hybrid DFT (HSE06) predicts that BiSb3Te6 (#166) has a calculated band gap of 0.5 eV. In experiments on BiSb3Te6 (alloy, R-3m), the band gap is 0.17 eV (FTIR absorption edge). DFT (r2SCAN) gives RbSr2La2BiCu3O10 (#2) a density of 6.33 g/cm³, an energy above competing phases of 27 meV/atom and a cohesive energy of 5.03 eV/atom. DFT (r2SCAN) predicts that tetragonal Sr2MgWO6 has a formation energy of -3.0 eV per atom. DFT (r2SCAN) gives ordered Hf0.2Ti0.8O2 (#113) a magnetic moment of 0.0 μB per atom. the study of adsorption in HSE06+D4 (starting from r2SCAN's structures) gives the (10-10) face of Ti2GeN (#194) an adsorption energy of Cl by HSE06+D4 of -1.84 eV. r2SCAN+U+rVV10 gives the aluminum molybdenum oxide Al2Mo3O12 (#230) a magnetic moment of 0.0 μB per atom. DFT (r2SCAN) gives NbMoAs2S4 (#11) a density of 4.67 g/cm³, an energy above competing phases of 36 meV/atom, a cohesive energy of 4.49 eV/atom and a states at Fermi level of 0.22 per eV per atom. DFT (r2SCAN) gives Mg2Sn5Se12 (P2/m) a calculated band gap of 0.8 eV. hybrid DFT (HSE06) predicts that MgAl6SiP8 (#6) has a calculated band gap of 2.5 eV. DFT (r2SCAN) predicts that ordered MoSe0.25S1.75 (#186) has a magnetic moment of 0.0 μB per atom. DD-RSH-CAM with spin-orbit coupling gives CuAl3PN5 (#113) a calculated excess of the least direct gap over the band gap by DD-RSH-CAM of 0.77 eV. DFT (r2SCAN) predicts that the (110) face of lutetium indium silicide Lu2InSi2 (#127) has a surface energy of 1.0 J/m². hybrid DFT (HSE06) gives ordered Ti3Sn2W1.5Mo0.5O16 (#1) a calculated least direct gap of 3.05 eV and a calculated band gap with spin-orbit coupling of 3.06 eV. DFT (r2SCAN) predicts that SrCaBN2I (R3m) has a volume of 22 Å³ per atom. DFT (r2SCAN) gives the Th-Pd-Sn compound ThPdSn (#216) a volume of 26 Å³ per atom. DFT (r2SCAN) predicts that the (110) face of orthorhombic WO2 (#62) has a surface energy of 1.7 J/m². DD-RSH-CAM with spin-orbit coupling gives Li2Sr2GaAlN4 (P-1) a calculated band gap of 3.8 eV. DFT (r2SCAN) predicts that BiSiAsO5 (Cc) has a formation energy of -1.9 eV per atom. r2SCAN, with faces that a learned potential relaxed and DFT didn't predicts that the lanthanum niobium oxide La6NbO12 (#148) has a formation energy of a 5 nm particle, from slabs that a learned potential relaxed and DFT didn't of -3.379 eV per atom. r2SCAN with spin-orbit coupling gives GaB4As5 (#82) a valley splitting of the valence edge in r2SCAN of 0.000 meV. DFT (r2SCAN) gives the neodymium nickel sulfide Nd2Ni2S (#166) (remark: 4f moments left out; the magnetic order is undecided) a largest atomic moment of 0.43 μB, a magnetisation of 0.00 T, a size of the spin polarisation at Fermi level of 0.00 % and a lead of parallel spins over the best other order of -1 meV per magnetic atom. DFT (r2SCAN) gives the sodium calcium silver telluride NaCa4Ag2Te6 (#166) a magnetic moment of 0.0 μB per atom. hybrid DFT (HSE06) predicts that CaAu3Ta6Nb5O30 (#146) has a calculated band gap of 2.1 eV. r2SCAN+U predicts that K2Ni2Si2O7 (P-31m) has a calculated band gap of 4.3 eV.